Simulation summary

Sr4N2FCl (R-3m); PET-MAD-S 1.6 (machine-learned potential); arithmetic mean of the Voigt and Reuss shear moduli 31.45 GPa; VRH Young's modulus 78.17 GPa; elastic tensor component C11 109.4 GPa; elastic tensor component C12 28.99 GPa; elastic tensor component C13 31.14 GPa; elastic tensor component C33 66.03 GPa
Pd5P (Cmme); LAK; electronic density of states near the Fermi level (within about 0.4 eV) 0.779 states/eV per atom
ordered Tl2Se0.5S0.5 (R-3m); MACE-MPA-0 (machine-learned potential); min. optical phonon freq. at Γ (imag. as negative) 10.58 cm-1
BiAgS2 (R3m); MN15 (remark: doubtful: it relaxed to a cell whose proportions differ from the given one's by over 8%); computed E_g^dir 3.984 eV
Sr3MgO (Pm-3m); PET-OMat-S (machine-learned potential) (remark: without LO-TO splitting); highest optical phonon frequency at Γ 190 cm-1
TiMgO3 (I4/m); GGA-PBEsol (remark: doubtful); average electron effective mass 6.48 mₑ
CH2N4 (P1); rev-vdW-DF2; average electron effective mass 2.08 mₑ
NiPt2 (Immm), nonmagnetic calculation; r²SCAN; a 2.716 Å; b 3.656 Å; length of lattice vector c 8.366 Å; theoretical density 17.95 g/cm^3; average distance from each atom to its closest neighbor 2.642 Å
TiN (P-6m2); SevenNet-l3i5 (machine-learned potential); V/N 9.9 A^3/atom [experimental value: TiN (Fm-3m): volume 9.49 Å³/atom (diffraction)]
Al2Cr3C2 (Cmmm); r²SCAN (remark: not the ground state; doubtful: it includes the strain energy of another functional's geometry); E_f 0.26 eV per atom
In3Cd2ZnNb (C2/m); r²SCAN; average distance from the Nb site to its 12 nearest neighbors 3.002 Å
Ga2B2N3Sb (P3m1), on the lattice of Ga2B2N3As; r²SCAN; electronic density of states near the Fermi level (within about 0.2 eV) 0.162 states/eV per atom
Al4CoRu3 (I4/mmm), (110) in-plane biaxial strain of +0.5%; MACE-MPA-0 (machine-learned potential); strain energy per atom 0.783 meV/atom; direction-averaged in-plane stress σ_ip (positive for tension) 1.921 GPa
CrCdTlCl6 (P312); GGA-PBEsol; V/N 27.6 A^3/atom
PdRuSc2 (Fm-3m); PET-OMat-S (machine-learned potential); V/N 17.2 A^3/atom
Ni3GeS4 (Pmm2); SevenNet-l3i5 (machine-learned potential); bulk elastic modulus 90 GPa